1. zinc-blende ZnS in F-43m, +2% biaxial strain in the (001) plane, other dimensions held: GLLB-SC computed E<sub>gap</sub> 3.5 eV; vs observed: unstrained ZnS (zincblende, F-43m): band gap = 3.7 eV (300 K)
2. LiInO<sub>2</sub> in R-3m, uniaxial strain ε = -0.75% along [0001]: DFT-PBE computed E<sub>gap</sub> 2.4 eV; vs observed: unstrained LiInO2 (tetragonal, I41/amd): band gap = 4.0 eV (powder, UV-vis diffuse reflectance)
3. Cs6CoZnCl10 in I-42m: revPBE computed E<sub>gap</sub> 1.2 eV
4. Al<sub>2</sub>NP in R3m, (0001) biaxial strain, ε = +2%: r²SCAN+rVV10 (remark: doubtful: so small a gap may close between the k-points) computed E<sub>gap</sub> 0.1 eV
5. Nb<sub>2</sub>TiVO<sub>8</sub> in Pmmm: LAK computed E<sub>gap</sub> 0.0 eV
6. Mn<sub>3</sub>Co<sub>3</sub>Pt<sub>2</sub> in P4mm, (001) biaxial strain, ε<sub>∥</sub> = +2%, ε<sub>⊥</sub> = 0: DFT (LDA) (remark: not the ground state) computed E<sub>gap</sub> 0.0 eV
7. TaW<sub>2</sub>N<sub>3</sub> in P-6m2, (0001) biaxial strain, ε = -2%: DFT-PBEsol computed E<sub>gap</sub> 0.0 eV
8. LiNbO<sub>3</sub> in C2/m, (001) biaxial strain, ε<sub>∥</sub> = +1%, ε<sub>⊥</sub> = 0: HSE06@PBE computed E<sub>gap</sub> 5.6 eV; vs observed: unstrained LiNbO3 (R3c): optical gap = 3.81 eV (powder, direct allowed Tauc fit, UV-Visible Tauc plot)